First-principles data

## ordered GaSe0.5S0.5, ultrathin sheet, uniaxial strain of -1% parallel to the shortest primitive vector
DFT-PBE results
remark: doubtful
reciprocal of the direction-averaged inverse hole effective mass: 2.689 mₑ

## tetragonal WO3 (P4/nmm)
DFT-PBEsol results
remark: without LO-TO splitting
ω_max(Γ): 1035 cm^-1

## RuSrO3 (I4/mcm), uniaxially strained by +2.4% along [100]
SevenNet-0 (machine-learned potential) results
mean atomic volume: 12.6 Å3/atom
measured: unstrained RuSrO3 (Pnma): volume 12.08 Å³/atom (diffraction)

## Na4AsF (R-3m)
DFT-PBEsol results
mean atomic volume: 20.3 Å3/atom

## ordered Zr0.5Ti0.5S2 (P4/nbm), Pban symmetry before relaxation
revPBE results
structural energy difference relative to the P4/nbm form: 0.000 meV atom⁻¹

## InAgPdRe (F-43m)
revPBE results
net magnetization: 0.61 Bohr magnetons per atom

## SrIBr (P4/nmm)
PW91 results
remark: doubtful: it includes the strain energy of another functional's geometry
formation energy per atom: -2.04 eV atom⁻¹

## ordered Ge0.5Si2.5N4 (Pm), uniaxially strained by -1.6% along [100]
GFN1-xTB (tight binding) results
E_strain: 1.830 meV atom⁻¹
uniaxial stress σ (positive in tension): -3.116 GPa

## TaTiO4 (Cmmm), +0.5% isotropic strain within the (100) plane
DFT-PBEsol results
a-axis length: 6.607 Å
unit-cell parameter b: 6.781 Å
cell length c: 2.999 Å
D_calc: 7.238 g/cm³
average distance from each atom to its closest neighbor: 2.002 Å
distance from titanium to the closest atom in its first coordination shell: 1.989 Å

## Sn2GeSi3N8 (Pm), +0.5% isotropic strain within the (001) plane
DFT-PBEsol results
maximum distance from Si to its first-shell neighbors: 1.801 Å

## Sc2InN3 (P4/mmm), +3% uniaxial strain along [001]
MACE-MPA-0 (machine-learned potential) results
E_strain: 7.824 meV atom⁻¹
uniaxial stress σ (positive in tension): 6.525 GPa

## InSbSeTe2 (P21/m)
PBE+D3(BJ) results
formation energy per atom: -0.26 eV atom⁻¹

## BiSeBr (Pnma)
rVV10 results
frequency of the lowest Γ-point optical mode (negative values denote imaginary frequencies): 22.05 cm^-1

## CuInO2 (P4mm), at 16 GPa
TPSS results
density of states within about 0.2 eV of the Fermi energy: 0.255 states/eV per atom
mean carrier speed at the Fermi energy: 6.330 10⁵ m/s

## Pt2WSc (Amm2)
AM05 results
remark: doubtful: it includes the strain energy of another functional's geometry
formation energy per atom: -0.56 eV atom⁻¹

## Ti2CaSrO6 (P4/mmm)
rigid-ion Morse (force field) results
mean atomic volume: 11.7 Å3/atom

## Ag3Ta (Pm-3m)
DFT-r2SCAN results
mean atomic volume: 17.6 Å3/atom

## Al2AsBi (R3m)
DFT-PBE results
mean atomic volume: 28.1 Å3/atom

## PbCsF3 (I4/mcm)
DFT-PBE results
D_calc: 5.698 g/cm³
average distance from each atom to its closest neighbor: 2.602 Å
a-axis length: 6.855 Å
cell length c: 9.852 Å
minimum pair distance r_min around Pb sites: 2.463 Å
measured: PbCsF3 (Pm-3m): density 6 g/cm³

## anhydrite (CaSO4) (Cmcm), -4.5% biaxial strain in the (010) plane
DFT-PBEsol results
E_strain: 28.30 meV atom⁻¹
avg. in-plane stress (+ = tension): -8.297 GPa

## TaTi4C5 (I4/mmm)
MS2 results
density of states within about 0.2 eV of the Fermi energy: 0.196 states/eV per atom

## CdCaF4 (P4/mmm), -1.6% isotropic strain within the (100) plane
DFT-PBE results
remark: doubtful
frequency of the lowest Γ-point optical mode (negative values denote imaginary frequencies): 100.1 cm^-1

## GeSiO4 (C2)
DFT-r2SCAN results
a-axis length: 12.45 Å
unit-cell parameter b: 5.066 Å
cell length c: 8.514 Å
D_calc: 2.753 g/cm³
average distance from each atom to its closest neighbor: 1.656 Å
lattice angle β of the conventional cell: 132.3 degrees

## Ru3LiSi2 (P6/mmm)
PET-OMat-S (machine-learned potential) results
remark: without LO-TO splitting
ω_max(Γ): 437 cm^-1